| formula | symmetry | system | functional | result | experiment |
|---|---|---|---|---|---|
| NbRu | P4/mmm | -0.5% uniaxial strain along [110] | GGA-PBEsol | cell volume per atom 15 A^3/atom | unstrained NbRu (P4/mmm): volume = 15.21 Å³/atom (diffraction) |
| hcp Pb | - | - | PET-OMat-S (machine-learned potential) | energy relative to fcc 8.99 meV per atom | - |
| PbSrHfSnO6 | Pmmm | at 12 GPa | SCAN | directional harmonic mean hole mass ⟨1/mh*⟩⁻¹ 0.594 m_e | - |
| InGaAl2Se6 | R3 | - | MACE-MPA-0 (machine-learned potential) | cell volume per atom 23 A^3/atom | - |
| Co2Si | Pnma | spins ferromagnetic | GGA-PBE | density of states within about 0.4 eV of the Fermi energy 0.978 states/eV per atom; spin polarisation near the Fermi level -8.29 %; largest atomic spin magnetic moment 0.412 Bohr magnetons | - |
| Tl3TaSe4 | I-43m | - | GGA-PBEsol | wavenumber of the lowest-lying optical phonon at the Brillouin zone centre (negative if imaginary) 27.11 cm⁻¹; mean clamped-ion dielectric constant 8.431; long-wavelength index of refraction (isotropic average) 2.904; birefringence (ne − no) 0.000 | - |
| Cd3STe2 | Cm | at 0.5 GPa | r2SCAN meta-GGA | cell volume per atom 31 A^3/atom | - |
| RbZn2BO3Br2 | R32 | - | SCAN | average electron effective mass 0.43 m_e | - |
| Ge2Sc2S2Te3 | Cm | at 6 GPa | r2SCAN meta-GGA | cell volume per atom 24 A^3/atom | - |
| CoPt2Ni3Si6 | P4mm | - | GGA-PBEsol | cell volume per atom 12 A^3/atom | - |
| GeSb2Se2Te2 | - | two-dimensional crystal, +2.4% biaxial strain in its plane | rev-vdW-DF2 | nearest-neighbor distance averaged over all atoms 2.896 angstrom; vertical distance between the top and bottom atoms 10.59 angstrom; shortest Se–neighbor distance in the first coordination shell 2.697 angstrom; longest Se bond length in the first coordination shell 2.850 angstrom | - |
| Cu3AgBr4 | P-43m | +2% biaxial strain in the (001) plane | GFN1-xTB (tight binding) | cell volume per atom 26 A^3/atom | - |